Calculated properties

1. Ag2Hf3 (I4/mmm): HSE06 hybrid DFT volume per atom 20.3 A^3/atom
2. MoWO6 (P4mm): GGA-PBEsol volume per atom 13.9 A^3/atom
3. AgIrO6Pd2 (R3): HSE06 hybrid DFT volume per atom 11.6 A^3/atom
4. Pt6Al3In5Si (R3): HSE06 hybrid DFT volume per atom 18.3 A^3/atom
5. LiBa2CuP2 (P-6m2): SevenNet-l3i5 (machine-learned potential) volume per atom 24.5 A^3/atom
6. Br5ClCs2Ir (I4mm): MACE-MPA-0 (machine-learned potential) volume per atom 36.8 A^3/atom
7. Cu3NiRu2W2 (Fmmm): r2SCAN+rVV10 volume per atom 12.9 A^3/atom
8. ClCs2GaH4 (P4/mmm): PBEsol+D3 volume per atom 25.0 A^3/atom
9. CrH6K3 (Fm-3m): HSE06 hybrid DFT volume per atom 15.4 A^3/atom
10. scandium tantalate (ScTaO4) (P21): GGA-PBEsol volume per atom 10.8 A^3/atom
11. IrRuS4 (P21/c): r2SCAN meta-GGA volume per atom 15.2 A^3/atom
12. Cu3Ga3HfTi2 (Amm2): GGA-PBEsol volume per atom 14.7 A^3/atom
13. Ag2In3SnZr2 (Fmmm): HSE06 hybrid DFT volume per atom 20.8 A^3/atom
14. MgTiO3 (P-1): r2SCAN+D3(BJ) volume per atom 14.0 A^3/atom; vs experiment: MgTiO3 (R-3): volume = 10.26 Å³/atom (diffraction)
15. Bi4Ce3LaNi4 (P-43m): PET-OMat-S (machine-learned potential) volume per atom 24.4 A^3/atom
16. MoRuV (P4/nmm): GGA-PBEsol volume per atom 13.9 A^3/atom
17. Cr2GeS5SeV (P1): GGA-PBEsol volume per atom 17.4 A^3/atom
18. HgTe (Cm): r2SCAN meta-GGA volume per atom 35.6 A^3/atom; vs experiment: HgTe (F-43m): volume = 33.50 Å³/atom (diffraction)
19. CuLi2PS4 (Aem2): r2SCAN meta-GGA volume per atom 18.5 A^3/atom
20. Sr3CaZn2 (P4mm): GGA-PBEsol volume per atom 33.7 A^3/atom
21. AgC2K (P4/mmm): AM05 volume per atom 24.4 A^3/atom
22. ordered Sn0.5Ge0.5Te0.25Se0.75 (Cm): SG4 volume per atom 24.6 A^3/atom
23. Li2RuZr3 (P4/mmm): HSE06 hybrid DFT volume per atom 18.1 A^3/atom
24. CGe5Sn2 (P1): GFN1-xTB (tight binding) volume per atom 22.2 A^3/atom
25. MnReAl (I4mm): r2SCAN meta-GGA volume per atom 12.8 A^3/atom
26. yttrium zirconate (Y2Zr2O7) (C2/m): r2SCAN meta-GGA volume per atom 16.3 A^3/atom
27. Mg4Rh5Sc (P4/mmm): GGA-PBEsol volume per atom 14.9 A^3/atom
28. BiGaHfNi2Ti (Fdd2): HSE06 hybrid DFT volume per atom 17.3 A^3/atom
29. Ge4MoNbSi8W4 (Amm2): rSCAN volume per atom 14.1 A^3/atom
30. Ga3Zr5 (I4/mcm): GGA-PBEsol volume per atom 19.3 A^3/atom
31. ordered InAl2.5Ga0.5BP5 (Cm): PET-OMat-S (machine-learned potential) volume per atom 20.0 A^3/atom
32. HfMgN5Zr3 (Cm): r2SCAN meta-GGA volume per atom 11.6 A^3/atom